Formula, Symmetry, Case, Theory, Remark, Calculated band gap [eV], experiment
HfAgGa, P-6m2, on the lattice of HfPdGa, hybrid DFT (HSE06), -, 0.00, -
YNi3Si2, Cmmm, -, hybrid DFT (HSE06), -, 0.00, -
D022 MoNi₃, -, -, hybrid DFT (HSE06), -, 0.00, -
tin monocarbide, "P3m1, No. 156", (0001)-plane biaxial strain: +1.6%, hybrid DFT (HSE06), -, 1.43, -
CaF₂Sr, "R3̄m, No. 166", -, DFT (PBEsol), -, 0.00, -
CoGeSi, "F4̄3m, No. 216", -, DFT (r2SCAN), -, 0.00, -
FeSi-type GeRu, -, "+2.25% biaxial strain parallel to (111), zero out-of-plane strain", MVS, doubtful: the gap is so narrow that the bands may be crossed or inverted, 0.10, "unstrained GeRu (B20 cubic, P213): band gap 0.15 eV (ceramic, electrical resistivity)"
palladium(II) selenite, "P2₁/m, No. 11", "-2.4% biaxial strain parallel to (001), zero out-of-plane strain", r2SCAN0, -, 3.68, "PdSeO3 (P21/m): optical gap 2.71 eV (nanostructure, 2 layers, UV-vis absorption)"